{"formula": "tetragonal SrCaCr2O8", "sg": "I-4m2, no. 119", "xc": "LAK", "average volume per atom [Å3/atom]": 14.8}
{"formula": "Ru4Si3Ge", "sg": "R3", "case": "+2.4% uniaxial strain along [1-100], other dimensions held", "xc": "r2SCANh", "calculated band gap E_g [eV]": 0.62}
{"formula": "monoclinic Mo2ReSSe5", "sg": "Cm, no. 8", "case": "under an applied pressure of 4 GPa", "xc": "rev-vdW-DF2", "near-Fermi-level density of states (DOS, window half-width ≈ 0.2 eV) [states/eV per atom]": 0.414}
{"formula": "tetragonal YTiPt6", "sg": "P4/mmm, no. 123", "xc": "WC", "remark": "doubtful: it includes the strain energy of another functional's geometry", "formation energy from the elements [eV atom⁻¹]": -0.97}
{"formula": "orthorhombic NiCu2Al4", "sg": "Cmmm, no. 65", "xc": "r²SCAN", "calculated band gap E_g [eV]": 0.00}
{"formula": "orthorhombic BaCd2", "sg": "Imma, no. 74", "xc": "rVV10", "near-Fermi-level density of states (DOS, window half-width ≈ 0.4 eV) [states/eV per atom]": 0.810}
{"formula": "orthorhombic Au7AgCuSn3", "sg": "Imm2, no. 44", "case": "-1.2% [010] uniaxial strain", "xc": "PBEsol", "average volume per atom [Å3/atom]": 17.9}
{"formula": "trigonal AgScSe2", "sg": "P3m1, no. 156", "xc": "SCAN", "remark": "doubtful: it includes the strain energy of another functional's geometry", "formation energy from the elements [eV atom⁻¹]": -1.23}
{"formula": "cubic manganese aluminum (MnAl)", "sg": "Pm-3m, no. 221", "case": "under biaxial strain of -0.5% in the (110) plane", "xc": "PBEsol", "average volume per atom [Å3/atom]": 12.3}
{"formula": "RhNiAgIn3", "sg": "Amm2", "xc": "PBEsol", "average volume per atom [Å3/atom]": 16.7}
{"formula": "Sr2La2NiW2O12", "sg": "R-3m", "case": "at 20 GPa", "xc": "r²SCAN", "magnetization M [μ_B/atom]": 0.11, "measured": "Sr2La2NiW2O12 (R-3) at ambient pressure: saturation moment per atom = 0.1016 μB (powder, 2 K, SQUID saturation magnetization)"}
{"formula": "monoclinic C2MgN2Se2", "sg": "P2_1/c, no. 14", "case": "under an applied pressure of 1.5 GPa", "xc": "r2SCAN+D3(BJ)", "average volume per atom [Å3/atom]": 17.7}